DFT results

[GGA-PBE] Li2HfWO6 in R3, No. 146: cell volume per atom = 10.9 Å³ per atom
[MACE-MPA-0 (machine-learned potential)] HfSiO4 in P-4m2, No. 115 (remark: doubtful: it relaxed to a cell whose proportions differ from the given one's by over 8%): cell volume per atom = 10.7 Å³ per atom [measured: HfSiO4 (I41/amd): volume 10.73 Å³/atom (diffraction)]